Calculated properties

| Crystal | Space group | System | Functional | Atomic volume [Å3/atom] | measured |
|---|---|---|---|---|---|
| rock-salt CsBr | Fm-3m | - | DFT (LDA) | 43 | - |
| rocksalt BaS | No. 225 | - | DFT-PBE | 33 | volume = 32.58 Å³/atom (diffraction) |
| fluorite CdF2 | No. 225 | - | DFT-PBEsol | 13 | volume = 13.03 Å³/atom (diffraction) |
| Ni2AgSn | Fm-3m | - | DFT (r2SCAN) | 14 | - |
| C15 Pt2La | - | - | DFT-PBE | 20 | volume = 19.43 Å³/atom (diffraction) |
| Si2N | No. 136 | - | DFT-PBEsol | 19 | - |
| zincblende ZnO | - | (001) biaxial strain, ε = +1.5% | SCAN | 12 | unstrained ZnO (P63mc): volume = 11.90 Å³/atom (298 K, diffraction) |
| BN | P-6m2 | - | GFN1-xTB (tight binding) | 9 | BN (F-43m): volume = 5.91 Å³/atom (diffraction) |
| Zn3NSb | No. 221 | - | DFT-PBEsol | 15 | - |
| B20 PtAl | P213 | at 3 GPa | DFT-PBE | 15 | - |
| zinc selenide (ZnSe) | - | - | DFT-PBE | 24 | volume = 22.76 Å³/atom (diffraction) |
| B1 NaF | - | - | optB88-vdW | 13 | volume = 12.49 Å³/atom (341 K, diffraction) |
| Li | No. 229 | (111) biaxial strain, ε = -1.5% | DFT (r2SCAN) | 21 | unstrained Li (Im-3m): volume = 21.61 Å³/atom (293 K, diffraction) |
| WMoCV | No. 156 | - | DFT-PBEsol | 13 | - |
| Nowotny–Juza LiZnP | - | external pressure of 4 GPa | PET-OMat-S (machine-learned potential) | 15 | LiZnP (F-43m) at ambient pressure: volume = 16.08 Å³/atom (diffraction) |
| rock-salt CaO | Fm-3m | +2.4% biaxial strain in the (001) plane | DFT (r2SCAN) | 14 | unstrained CaO (Fm-3m): volume = 13.95 Å³/atom (298 K, diffraction) |
| rocksalt AgCl | - | - | optB88-vdW | 22 | volume = 21.33 Å³/atom (diffraction) |
| Mg4Se3S | Pm-3m | - | DFT-PBEsol | 20 | - |
| elpasolite K2NaInF6 | - | - | DFT (LDA) | 15 | - |
| ordered Sc0.5Al0.5N | No. 156 | (0001) biaxial strain, ε = +1.6% | DFT-PBEsol | 12 | - |
| zinc-blende GaSb | F-43m | -1.2% biaxial strain in the (001) plane | DFT (r2SCAN) | 28 | - |
| intermetallic CdPb | No. 123 | - | MACE-MPA-0 (machine-learned potential) | 28 | - |
| intermetallic Ru3Ir | No. 221 | - | DFT-PBE | 14 | - |
| AgPdSn2 | P-3m1 | - | DFT (r2SCAN) | 22 | - |
| YLuP2O8 | No. 119 | - | DFT-PBEsol | 12 | - |
| perovskite KZnF3 | - | external pressure of 3 GPa | DFT (r2SCAN) | 13 | KZnF3 (Pm-3m) at ambient pressure: volume = 13.29 Å³/atom (diffraction) |
| Be | No. 194 | uniaxial strain ε = -2.4% along [0001] | DFT (r2SCAN) | 8 | unstrained Be (P63/mmc): volume = 8.11 Å³/atom (diffraction) |
| lanthanum ruthenium silicide (LaRu2Si2) | No. 139 | - | PW91 | 18 | - |
| K4H3Cl | No. 221 | - | DFT-PBEsol | 25 | - |
| sodium scandium indium sulfide (Na3ScIn2S6) | No. 12 | - | DFT-PBEsol | 20 | - |
| ordered Zn0.5Hg0.5Te | No. 115 | - | DFT-PBEsol | 31 | - |
| MgHgO2 | P-4m2 | - | DFT-PBEsol | 14 | - |